DFT results

crystal; space group; case; measured; theory; remark; result
BaSi4O9; #5; -; -; mTASK; -; average electron effective mass 0.81 m_0
LiGaS2; #122; -; LiGaS2 (orthorhombic Pna21): band gap 4.15 eV (single crystal, optical absorption); rev-vdW-DF2; -; computed energy gap 2.8 eV
VCu; #129; at 16 GPa; -; r2SCAN meta-GGA; without LO-TO splitting; top zone-centre optical mode 301 cm^-1
Ag4Pt2GaSi; #187; -; -; r2SCAN meta-GGA; -; average DOS within approximately ±0.2 eV of the Fermi level 0.425 states/eV per atom
Ca4Bi6O13; #38; at 10 GPa; Ca4Bi6O13 (Amm2) at ambient pressure: band gap 2.82 eV (powder, diffuse reflectance); HSE06 hybrid DFT; -; computed energy gap 2.8 eV
Pb2BiNbO6; #123; -; -; PBEsol+DMFT; -; "largest persistent d-electron local moment in the paramagnet 0.183 Bohr magnetons; maximum instantaneous local moment of a d shell 1.421 Bohr magnetons; quasiparticle mass enhancement 1/Z 1.126"
Zn2Si2P2SbAs; P1; -; -; MACE-MPA-0 (machine-learned potential); -; formation energy per atom -0.2 eV/atom
MgSc2In3; #10; -; -; r2SCAN meta-GGA; -; "lattice parameter a 4.312 Å; b-axis lattice constant 4.449 Å; lattice parameter c 7.273 Å; volumetric mass density 5.711 g/cm³; mean nearest-neighbour distance 3.095 Å; average bond length from Mg to its 12 closest atoms 3.147 Å"
Ni2GaSi; #194; on the lattice of Ni2GaAl; -; vdW-DF2; -; computed energy gap 0.0 eV
Ru2RhPt; #10; -; -; SevenNet-l3i5 (machine-learned potential); -; "Hill shear modulus 81.27 GPa; VRH-averaged elastic modulus E 221.8 GPa; VRH Poisson's ratio 0.364; aggregate compressional wave velocity V_P 5.144 km s⁻¹; transverse sound velocity v_t of the polycrystalline aggregate 2.377 km s⁻¹; θ_D^el 327.4 K"
Ag2GaBSSe3; P1; -; -; r2SCAN+D3(BJ)-ATM; -; average electron effective mass 0.16 m_0
AgZnPO4; I-4; -1.6% biaxial strain in the (001) plane; -; r2SCAN+D3(BJ); without LO-TO splitting; top zone-centre optical mode 1028 cm^-1